[SevenNet-0 (machine-learned potential)] MoMnFeAl (space group P4mm, no. 99): volume per atom = 13 A^3/atom
[DFT-r2SCAN] tetragonal YOF (remark: without LO-TO splitting): highest-frequency Γ mode without LO–TO splitting = 548 cm^-1
[PET-OMat-S (machine-learned potential)] MgZn3S4 (space group P-43m, no. 215): formation energy per atom = -1.0 eV/atom
[DFT-PBEsol] HfGeSi2O8 (space group Immm) (remark: doubtful: two programs disagree under PBEsol): calculated bandgap energy = 2.5 eV
[DFT-r2SCAN] scheelite-type HfSiO4 (space group I41/a), +2.4% biaxial strain in the (110) plane, other dimensions held: ε_s = 16 [observed: unstrained HfSiO4 (I41/amd): static permittivity = 9.71 (powder, LCR meter at 1 MHz)]
[DFT-PBEsol] Sc2CdIn (space group Fm-3m, no. 225) (remark: without LO-TO splitting): highest-frequency Γ mode without LO–TO splitting = 204 cm^-1
[DFT-HSE06] YAsTe (space group P4/nmm, no. 129), at 4.5 GPa (remark: without LO-TO splitting): highest-frequency Γ mode without LO–TO splitting = 205 cm^-1
[DFT-r2SCAN] Cs3KGaI5 (space group P1, no. 1): volume per atom = 52 A^3/atom
[PET-OMat-S (machine-learned potential)] Ni2CuAl3 (space group Cmmm, no. 65), at 5 GPa: volume per atom = 12 A^3/atom
[DFT-r2SCAN] CoAu3 (space group P4/mmm, no. 123) (remark: not the ground state; without LO-TO splitting): highest-frequency Γ mode without LO–TO splitting = 208 cm^-1
[rev-vdW-DF2] CsKRb2Li4Te4 (space group I4mm, no. 107): volume per atom = 32 A^3/atom
[MACE-MPA-0 (machine-learned potential)] SrNiAuCd (space group R3m, no. 160): formation energy per atom = -0.3 eV/atom